Computed values

hexagonal TaPb7S2 (No. 187) | r2SCAN+rVV10 | calculated band gap 0.00 eV
tetragonal Cs3CdH5 (No. 140) | HSE06 | calculated band gap 3.63 eV
tetragonal K2HgGeS4 (No. 121) | HSEsol | calculated band gap 3.28 eV
monoclinic Cu2PdCl4 (No. 12) | HSE06 | calculated band gap 1.26 eV
Ca2RuH4 (Cmcm) | an optimally tuned hybrid with spin-orbit coupling | calculated band gap 1.31 eV
monoclinic HgPdO2 (No. 12) | HSE06 | calculated band gap 1.80 eV
triclinic ZnTaO3F (No. 2) | HSE06 | calculated band gap 5.81 eV
monoclinic ZrBr3 (No. 12) | optB86b-vdW | calculated band gap 0.17 eV
rhombohedral MgHfO3 (No. 148) | HSE06 | calculated band gap 6.76 eV
vacancy-ordered double perovskite Cs2WCl6 | r2SCAN+U | calculated band gap 1.77 eV
monoclinic K2MgSiS4 (No. 5) | HSE06 | calculated band gap 4.30 eV
monoclinic Y2(OH)2F4·3H2O (No. 12) | DD-r2SCANH with spin-orbit coupling | calculated band gap 10.27 eV
CsNaTe (P4/nmm) | HSE06 | calculated band gap 2.90 eV
Rb2PtI6 (Fm-3m) | HSEsol | calculated band gap 1.11 eV [experiment: band gap = 1.33 eV (powder)]
orthorhombic CdSnSeBr2 (No. 62) | r2SCAN+rVV10 | calculated band gap 2.13 eV
PbF2 (P-3m1) | HSE06 | calculated band gap 5.10 eV [experiment: PbF2 (Fm-3m): band gap = 5.84 eV (298 K, reflectance)]
Li3As (Fm-3m) | r2SCANh | calculated band gap 2.06 eV
rhombohedral Li2NbSe2Br (No. 166) | HSE06+D3 | calculated band gap 1.35 eV
Ba2CuAlS4 (Fddd) | HSE06 | calculated band gap 3.23 eV
cubic LiSiB (No. 216) | HSE06 | calculated band gap 0.67 eV
U3TiSb5 (P63/mcm) | PBEsol | calculated band gap 0.00 eV
monoclinic Mg(HSO4)2 (No. 14) | HSE06+D3 | calculated band gap 8.13 eV
HfAuAl (P-6m2), no spin | r2SCAN | calculated band gap 0.00 eV
KLi2F3 (Cmc21) | evGW0 | calculated band gap 12.46 eV
monoclinic CuCr2O4(SO4)2 (No. 14) | r2SCAN | calculated band gap 0.05 eV
UO2 (Cmce) | r2SCAN+U | calculated band gap 1.57 eV [experiment: UO2 (Fm-3m): band gap = 1.87 eV (approximate value)]
monoclinic LiLuO2 (No. 15) | HSE06 | calculated band gap 6.01 eV
trigonal Rb2Bi2ZrSe6 (No. 162) | HSE06 | calculated band gap 2.10 eV
orthorhombic CaB2Se4 (No. 66) | DD-RSH-CAM with spin-orbit coupling | calculated band gap 2.59 eV
Na2PdH3 (Immm) | r2SCANh | calculated band gap 0.58 eV
BaBeSiO4 (P63), start: r²SCAN | GW (G0W0 from r2SCAN) | calculated band gap 7.46 eV
Cs2AgNbSe4 (Fddd) | r2SCAN+rVV10 | calculated band gap 1.71 eV